At the r2SCAN level, orthorhombic Hg2Zn3S2Te3 in Imm2, orthorhombic (+1% uniaxial strain along [100]) shows a lattice constant a of 4.269 Å, a lattice constant b of 4.265 Å, a lattice constant c of 30.03 Å, a density of 6.343 g/cm³, a mean distance to the nearest neighbour of 2.561 Å and a shortest distance from Te to its first shell of neighbours of 2.624 Å.
At the MVS level, rhombohedral Ag3PO4 in R3c, rhombohedral shows a calculated smallest direct gap of 1.215 eV.
According to r2SCAN, monoclinic Ti4CuAgAl6 in C2/m, monoclinic has a volume of 15.6 Å³/atom.
At the PBEsol+U level, monoclinic PbP2O6 in C2/m, monoclinic (remark: doubtful) shows a mean electron mass of 0.58 m_e.
At the PET-OMat-S (machine-learned potential) level, tetragonal Mg2TaCu in I4/mmm, tetragonal shows a shear modulus (Hill average) of 47.16 GPa, a Young's modulus (Hill average) of 118.6 GPa, an elastic constant C11 of 132.2 GPa, an elastic constant C12 of 46.47 GPa, an elastic constant C13 of 66.40 GPa and an elastic constant C33 of 109.7 GPa.
According to PBEsol, cubic ScIr2In in Fm-3m, cubic (on the lattice of ScNi2In) has an electron-phonon coupling constant λ of 0.043 and an electrons' mean free path at 300 K of 79.94 nm.
At the SevenNet-0 (machine-learned potential) level, hexagonal TaTiCN in P-6m2, hexagonal (remark: without LO-TO splitting) shows a top optical phonon of 626 cm-1.
According to PBEsol, orthorhombic VMo3 in Immm, orthorhombic has a bulk modulus of 263 GPa.
According to LDA, KAgRbIrH6 in F-43m has a volume of 12.6 Å³/atom.
According to rev-vdW-DF2, hexagonal NbRuSi in P-6m2, hexagonal (+3% biaxial strain in the (10-10) plane, other dimensions held) has a density of states within about 0.2 eV of the Fermi level of 0.585 states/eV per atom, a mean Fermi velocity of 4.881 10⁵ m/s, an energy relative to the unstrained cell of 38.66 meV/atom and a mean in-plane stress, positive in tension of 12.59 GPa.
At the r2SCAN+SOC level, monoclinic IrRhPt10 in C2/m, monoclinic (+3% biaxial strain in the (001) plane) shows a density of states within about 0.4 eV of the Fermi level of 1.405 states/eV per atom.
According to vdW-DF-cx, tetragonal RhSn2 in I4/mcm, tetragonal has a volume of 19.9 Å³/atom. Experimentally, RhSn2 (I4/mcm) has a volume of 19.37 Å³/atom (diffraction).
At the PET-OMat-S (machine-learned potential) level, monoclinic ScInN2 in C2/m, monoclinic shows a bulk modulus of 177 GPa.
At the r2SCAN level, orthorhombic Ti3CoIr2Al6 in Cmmm, orthorhombic (at 10 GPa) (remark: without LO-TO splitting) shows a top optical phonon of 411 cm-1.
At the r2SCAN+rVV10 level, tetragonal Ti2VNi in P4/mmm, tetragonal shows a volume of 14.0 Å³/atom.
According to GAM, Pt2Ga2Al in P-3m1 has a volume of 16.8 Å³/atom.
According to HSE06, monoclinic HfNb2TaC4 in P2/m, monoclinic has a density of states within about 0.2 eV of the Fermi level of 0.264 states/eV per atom.
At the LDA level, rhombohedral MgTe in R-3m, rhombohedral (+1% biaxial strain in the (0001) plane, other dimensions held) shows a lowest optical phonon at the zone centre (negative if imaginary) of 62.96 cm⁻¹.
According to r2SCAN+D3(BJ)-ATM, trigonal CsLiPdF6 in P312, trigonal has an energy of formation of -2.30 eV/atom.
At the PET-MAD-S 1.6+D3(BJ) (machine-learned potential) level, monoclinic BaCaH2O2At2 in Cm, monoclinic shows a lowest optical phonon at the zone centre (negative if imaginary) of 31.97 cm⁻¹.
According to TM, zinc blende BP (-2% biaxial strain in the (110) plane) has a volume of 11.1 Å³/atom. When unstrained BP (F-43m) is measured, the volume is 11.77 Å³/atom (diffraction).
According to PET-OMat-S (machine-learned potential), ZnZr3Ti2 in P4/mmm has a bulk modulus of 90 GPa.
At the PBEsol level, orthorhombic TaGe in Fdd2, orthorhombic shows a calculated band gap of 0.00 eV.
At the HSE06 level, rhombohedral Nb2NiAl3 in R-3m, rhombohedral shows an energy of formation of -0.57 eV/atom.